With GLLB-SC, we obtain for Ca2NBr (R-3m) a calculated band gap Eg of 4.89 eV. With DFT-LDA, we obtain for Bi2RuAlO6 (I4/m) a calculated band gap Eg of 0.00 eV. With DFT-LDA, we obtain for Tl2SnTe3 (C2/m) (+1.2% biaxial strain in the (001) plane) a calculated band gap Eg of 0.00 eV. Calculations on CaSnPbCl6 (P312) with GGA-PBEsol yield a calculated band gap Eg of 2.81 eV. With r2SCAN+rVV10, we obtain for TiCoNi2Al2 (Amm2) (+1.6% uniaxial strain along [010]) a calculated band gap Eg of 0.00 eV. With HSE06 hybrid DFT, we obtain for ordered CsCl0.5Br0.5 (P4/mmm) a calculated band gap Eg of 6.11 eV. Calculations on a 2D slab of ZrSSe (same cell size and shape as SnSSe) with HSE06@PBE yield a calculated band gap Eg of 1.80 eV. Calculations on KYCu10 (P6/mmm) with GGA-PBEsol yield a calculated band gap Eg of 0.00 eV. Calculations on B3As2Sb (Cc) with PBE0@PBE yield a calculated band gap Eg of 2.19 eV. Calculations on Au3Ge (Fm-3m) (pressurized to 15 GPa) with SCAN yield a calculated band gap Eg of 0.00 eV. Calculations on TiHfSi4 (F222) (on the lattice of TiVSi4) with GGA-PBEsol yield a calculated band gap Eg of 0.00 eV. Calculations on PdPtSn8 (C222) (uniaxial [100] strain of +3%) with PW91 yield a calculated band gap Eg of 0.00 eV. With HSE06@PBE, we obtain for Ba2MgB6O12 (R-3) (pressurized to 1.5 GPa) a calculated band gap Eg of 7.09 eV. Experimentally, Ba2MgB6O12 (R-3) at ambient pressure has an optical gap of 6.97 eV (single crystal, UV transmission cut-off). With PBE0@PBE, we obtain for CdSiO3 (C2/m) (pressurized to 6 GPa) a calculated band gap Eg of 4.08 eV. Experiment gives CdSiO3 (P21/c) at ambient pressure a band gap of 5.1 eV (powder, 10 K, synchrotron UV-VUV luminescence excitation edge). With TPSS, we obtain for TaAl5 (P6322) a calculated band gap Eg of 0.00 eV. Calculations on GaInO3 (R3) with PW91 yield a calculated band gap Eg of 1.71 eV. When GaInO3 (β-Ga2O3 type, C2/m) is measured, the band gap is 3.3 eV (approximate). With GGA-PBEsol, we obtain for AlCo2Ni (P21/m) a calculated band gap Eg of 0.00 eV. With vdW-DF-C09, we obtain for K2MgTiO4 (Pmm2) a calculated band gap Eg of 0.53 eV. Calculations on a 2D slab of PbZrBr6 with GGA-PBEsol yield a calculated band gap Eg of 2.72 eV. With HSE06 hybrid DFT, we obtain for ScInO3 (R32) ((0001) biaxial strain, ε∥ = +3%, ε⊥ = 0) a calculated band gap Eg of 4.06 eV. With optB88-vdW, we obtain for cubic SrTiO3 (uniaxial [001] strain of +2%) a calculated band gap Eg of 1.76 eV. Measurements on unstrained SrTiO3 (cubic perovskite, Pm-3m) find a band gap of 3.25 eV. With HSE06 hybrid DFT, we obtain for cubic BaF2 (Fm-3m) a calculated band gap Eg of 8.53 eV. In the lab, it shows a band gap of 10.6 eV (probably a direct gap, at 298 K, by two-photon absorption). Calculations on KMnH3 (Pm-3m) (spin-polarized, FM) with DFT-LDA yield a calculated band gap Eg of 0.00 eV. With vdW-DF-C09, we obtain for Ca2BiTaO6 (P21/c) a calculated band gap Eg of 0.26 eV.